First-principles data

According to DFT-PBEsol, HfSi5C6 (R3) (+3% biaxial strain in the (0001) plane) has a lowest optical-branch frequency at the BZ center (negative for an imaginary mode) of 116.9 cm⁻¹, a mean high-frequency relative permittivity of 8.927, a directionally averaged long-wavelength refractive index of 2.988 and a signed birefringence (nε − nω) of 0.068. According to PBEsol+DMFT, CoPtNi2N (P4/mmm) (remark: not the ground state) has a max. long-lived d moment (PM state) of 0.911 Bohr magnetons, a largest instantaneous d-electron local moment of 1.623 Bohr magnetons and a quasiparticle mass renormalisation of 2.072. At the optB88-vdW level, InSb3STe5 (Cm, no. 8) (remark: doubtful: it includes the strain energy of another functional's geometry) shows a formation enthalpy of -0.18 eV per atom. At the SevenNet-l3i5 (machine-learned potential) level, Lu3ScN2O3 (Cm, no. 8) shows a V/N of 14.3 Å³ per atom. At the DFT-r2SCAN level, Nb2FePtSn2 (I-42d) (-1.5% biaxial strain in the (100) plane) (remark: without LO-TO splitting) shows a maximum zone-center phonon frequency (no LO-TO splitting) of 282 cm⁻¹. At the PET-OMat-S (machine-learned potential) level, RuAu (P4/nmm, no. 129) (on the lattice of NiAu) (remark: without LO-TO splitting) shows a maximum zone-center phonon frequency (no LO-TO splitting) of 290 cm⁻¹. According to DFT (LDA), CaMgSn (Pnma, no. 62) has a density of states within about 0.4 eV of the Fermi energy of 0.190 states/eV per atom. At the MACE-MPA-0 (machine-learned potential) level, rhombohedral Ni3S2 (remark: without LO-TO splitting) shows a maximum zone-center phonon frequency (no LO-TO splitting) of 275 cm⁻¹. Experiment gives Ni3S2 (R32) a highest zone-centre phonon of 351 cm⁻¹ (Raman). According to DFT-PBEsol, AgCuGa4 (P4/mmm, no. 123) has a V/N of 17.3 Å³ per atom. According to DFT (LDA), GaAl5 (P-6m2) has a density of states within about 0.2 eV of the Fermi energy of 0.363 states/eV per atom. According to PBEsol+D3, Na4AuHCl2 (P2/m, no. 10) has a formation enthalpy of -0.94 eV per atom. According to DFT-r2SCAN, BeO (P42/mnm) has a V/N of 7.1 Å³ per atom. As measured, BeO (P42/mnm) has a volume of 6.97 Å³/atom (diffraction).